Simulation summary

Calculations on wurtzite InSb (+1.2% uniaxial strain along [11-20]) with PET-OMat-S (machine-learned potential) yield an average volume per atom of 36.7 Å³/atom. When unstrained InSb (F-43m) is measured, the volume is 33.85 Å³/atom (diffraction).